Computed values

We ran PBEsol on monoclinic Sn$_{4}$CuAuPd$_{4}$ [Pm] (uniaxial [010] strain of +2.4%) and found that its average volume per atom is 19 Å^3/atom.
We ran TM on HgTa2O6 [P42/mnm] (+1.5% biaxial strain in the (001) plane) and found that its average volume per atom is 13 Å^3/atom.
When tetragonal OsNaCsO$_{4}$ [I$\bar{4}$] is calculated with PET-OMat-S (machine-learned potential), the average volume per atom is 25 Å^3/atom.
We ran PET-OMat-S+D3(BJ) (machine-learned potential) on monoclinic Ti$_{3}$HfO$_{8}$ [Cm] (ε$_{biax}$ = +1% in the (100) plane) and found that its average volume per atom is 12 Å^3/atom.
In experiments on unstrained C13H10N4O5 (C2), the volume is 9.89 Å³/atom (120 K, diffraction). When monoclinic C$_{13}$H$_{10}$N$_{4}$O$_{5}$ [C2] (ε$_{biax}$ = +1.5% in the (010) plane) is calculated with PET-MAD-S 1.6+D3(BJ) (machine-learned potential), the average volume per atom is 10 Å^3/atom.
We ran SevenNet-0 (machine-learned potential) on tetragonal Ga$_{3}$Ni$_{12}$Ir [P4/mmm] and found that its average volume per atom is 12 Å^3/atom.
We ran HSE06 on monoclinic Ga$_{2}$MgSe$_{3}$Te [C2] and found that its average volume per atom is 27 Å^3/atom.
We ran PET-OMat-S (machine-learned potential) on tetragonal Ni$_{4}$Pt$_{4}$MnFe [P4mm] (remark: not the ground state) and found that its average volume per atom is 13 Å^3/atom.
We ran rigid-ion Morse (force field) on rhombohedral ZnMgO$_{2}$ [R$\bar{3}$m] and found that its average volume per atom is 9 Å^3/atom.
When tetragonal Ag$_{8}$Ta [I4/mmm] is calculated with SevenNet-0 (machine-learned potential), the average volume per atom is 18 Å^3/atom.
Experiment gives CeSF (P4/nmm) a volume of 18.45 Å³/atom (diffraction). When tetragonal CeSF (cerium fluorosulfide) [P4/nmm] is calculated with SevenNet-l3i5 (machine-learned potential), the average volume per atom is 18 Å^3/atom.
When Ta4IrRhAl6 [P-3m1] is calculated with PBEsol, the average volume per atom is 15 Å^3/atom.
We ran SevenNet-0 (machine-learned potential) on orthorhombic Ga$_{2}$In$_{3}$As$_{3}$Sb$_{2}$ [Imm2] and found that its average volume per atom is 30 Å^3/atom.
We ran PET-OMat-S (machine-learned potential) on trigonal Al$_{3}$Ga$_{3}$N$_{4}$P$_{2}$ [P3m1] (uniaxial [11$\bar{2}$0] strain of -3%) and found that its average volume per atom is 14 Å^3/atom.
In the lab, C6H8B2O4 (P-1) shows a volume of 9.30 Å³/atom (293 K, diffraction). When C6H8B2O4 [P-1] is calculated with r2SCAN+D3(BJ), the average volume per atom is 9 Å^3/atom.
We ran PET-OMat-S (machine-learned potential) on orthorhombic GaCo$_{3}$ [Cmcm] and found that its average volume per atom is 12 Å^3/atom.